Pb3Cd2S5 in C2/m, Ga substituting for Pb (site 1 of 2), 1 in 9 / DFT (r2SCAN) (remark: doubtful) / theoretical widest band gap in the vicinity of the Fermi level 0.391 eV
AgHg2AlS4 in #121, Zn_Ag, 1-in-5 replacement / hybrid DFT (HSE06) / theoretical widest band gap in the vicinity of the Fermi level 1.494 eV / theoretical HOMO-LUMO gap 0.000 eV
trigonal GeSb4Te7, Sc_Sb (site 1 of 2), 1-in-12 replacement / sX-LDA / theoretical widest band gap in the vicinity of the Fermi level 0.590 eV / theoretical HOMO-LUMO gap 0.590 eV; vs expt.: GeSb4Te7 (amorphous): optical gap = 0.5 eV (film, optical transmission)
InGaSb2 in Pmc21, Al substituting for In, 1 in 8 / HSEsol / theoretical widest band gap in the vicinity of the Fermi level 0.473 eV / theoretical HOMO-LUMO gap 0.473 eV; vs expt.: undoped Ga0.5In0.5Sb (alloy, F-43m): band gap = 0.34 eV
pyrochlore La2Zr2O7 / DD-r2SCANH / theoretical widest band gap in the vicinity of the Fermi level 6.491 eV / theoretical HOMO-LUMO gap 6.491 eV
MgPb2S2Se in #156, V_Pb^{0} (next to 3 S and 3 Se), calculated in a cell of 24 atoms / HISS+SOC / theoretical widest band gap in the vicinity of the Fermi level 0.875 eV / theoretical HOMO-LUMO gap 0.667 eV
ordered Mg0.25Hg0.25Zn0.5S in #160, I_S (next to 1 Hg and 3 Mg), 1-in-16 replacement / hybrid DFT (HSE06) / theoretical widest band gap in the vicinity of the Fermi level 1.460 eV / theoretical HOMO-LUMO gap 0.000 eV
NiN2S2 in #12, V_Ni^{0}, calculated in a cell of 35 atoms / hybrid DFT (HSE06) (remark: doubtful) / theoretical widest band gap in the vicinity of the Fermi level 0.471 eV / theoretical HOMO-LUMO gap 0.471 eV
SrHfO3 in #62, Mn_Hf, 1-in-8 replacement / DFT (r2SCAN) / theoretical widest band gap in the vicinity of the Fermi level 2.246 eV / theoretical HOMO-LUMO gap 2.246 eV; vs expt.: SrHfO3 (Pnma): band gap = 6.1 eV (film, spectroscopic ellipsometry)
Ag2Cr2O7 in #2, Pb_Ag (5-fold site), 1-in-8 replacement / DFT (r2SCAN) / theoretical widest band gap in the vicinity of the Fermi level 1.020 eV / theoretical HOMO-LUMO gap 0.363 eV
spinel LiAl5O8, O_i^{0}, calculated in a cell of 56 atoms / hybrid DFT (HSE06) / theoretical widest band gap in the vicinity of the Fermi level 6.836 eV / theoretical HOMO-LUMO gap 6.836 eV
Al7As3Sb4 in #160, Se_As (site 2 of 3), 1-in-12 replacement / hybrid DFT (HSE06) / theoretical widest band gap in the vicinity of the Fermi level 0.764 eV / theoretical HOMO-LUMO gap 0.000 eV